Simulation summary

[WC] Ge7Se6Te [C2/m], at 6 GPa: atomic volume = 21.2 Å3/atom
[PET-OMat-S (machine-learned potential)] SnSi7C2Ge6 [R3m, no. 160], -0.8% biaxial strain parallel to (0001): atomic volume = 19.4 Å3/atom
[PET-OMat-S (machine-learned potential)] AlRe8Ti3 [P3m1, no. 156]: atomic volume = 16.4 Å3/atom
[r2SCAN+rVV10] MgHgS2 [P21/m]: atomic volume = 25.0 Å3/atom
[SevenNet-0 (machine-learned potential)] CoUPbBaO6 [P4/nmm, no. 129]: atomic volume = 15.4 Å3/atom
[SCAN+rVV10] Ba3Ag2Bi4 [C2/m]: atomic volume = 34.6 Å3/atom
[AM05] In2B2As3Sb [Fmm2, no. 42]: atomic volume = 21.8 Å3/atom
[PET-OMAD-S (machine-learned potential)] Zr2V2C3 [C2/m]: atomic volume = 12.1 Å3/atom
[SOGGA] Mn3Ge [P63/mmc, no. 194], at 4 gigapascals: atomic volume = 11.2 Å3/atom
[r2SCAN] Sn8S4SeTe3 [C2/m, no. 12], uniaxial [001] strain of +2%: atomic volume = 27.8 Å3/atom
[PBEsol] SnNi2PtSc4 [R-3m, no. 166]: atomic volume = 17.4 Å3/atom
[LDA] Lu3TlC [Pm-3m]: atomic volume = 20.1 Å3/atom
[MS-B86bl] Sn3InAg4Ba2 [P-4m2, no. 115]: atomic volume = 26.7 Å3/atom
[PBEsol] orthorhombic perovskite ZrSrO3 [Pnma, no. 62]: atomic volume = 13.7 Å3/atom; vs observed: volume = 13.79 Å³/atom (diffraction)
[MACE-MPA-0 (machine-learned potential)] Zn2Pt2La [I4/mmm, no. 139]: atomic volume = 19.8 Å3/atom
[MS2] TlSbF6 [R-3m, no. 166], initially R-3m: atomic volume = 16.3 Å3/atom